Calculated properties

Calculations on AgGeP (R3m) with HSE06 yield a cell volume per atom of 22.4 Å³ per atom.

With PET-OMat-S (machine-learned potential), we obtain for C₂GeSi₇ (Imm2) a cell volume per atom of 16.3 Å³ per atom.

Calculations on La₂SbSe (P4/mmm) with r2SCAN yield a cell volume per atom of 32.0 Å³ per atom.

Calculations on InAl₄P₄Sb (R3m) (uniaxial [112̄0] strain of +3%) with GAM yield a cell volume per atom of 23.8 Å³ per atom.

Calculations on GaAl₂BN₄ (I4̄) (at 6 GPa) with PET-OMat-S (machine-learned potential) yield a cell volume per atom of 9.3 Å³ per atom.

With LDA, we obtain for ScNiAs (F-43m) (-1.5% biaxial strain in the (001) plane) a cell volume per atom of 15.1 Å³ per atom.

With PBEsol, we obtain for Ru₅Cu (P6̄2m) a cell volume per atom of 13.0 Å³ per atom.

With r2SCAN, we obtain for MnIr₃ (P4/mmm) (+1.5% equibiaxial strain in (110)) (remark: not the ground state) a cell volume per atom of 14.2 Å³ per atom.

With PET-OMat-S (machine-learned potential), we obtain for Nb₆Cu₃Ag (Amm2) (-1.5% equibiaxial strain in (010)) a cell volume per atom of 16.3 Å³ per atom.

With r2SCAN, we obtain for HfZrZn₂ (P4mm) a cell volume per atom of 18.3 Å³ per atom.

Calculations on Te₂Se (P6₃mc) (at 3 GPa) with LDA yield a cell volume per atom of 27.3 Å³ per atom.

Calculations on AlInGa₂O₄F₄ (Amm2) with HISS+SOC yield a cell volume per atom of 12.0 Å³ per atom.

Calculations on BeInAlSe2S2 (C2) with MACE-MPA-0 (machine-learned potential) yield a cell volume per atom of 23.2 Å³ per atom.

Calculations on Hg₂Zn₃Se₄Te (R3m) (at 2 GPa) with Stillinger-Weber (force field) yield a cell volume per atom of 25.2 Å³ per atom.

With HSEsol, we obtain for Pb₄S₃Te (C2/m) a cell volume per atom of 27.4 Å³ per atom.

In experiments on unstrained MnNi3 (Pm-3m), the volume is 11.60 Å³/atom (diffraction). Calculations on L12 MnNi₃ (Pm3̄m) (uniaxial [001] strain of +2%) with r2SCAN+rVV10 yield a cell volume per atom of 11.1 Å³ per atom.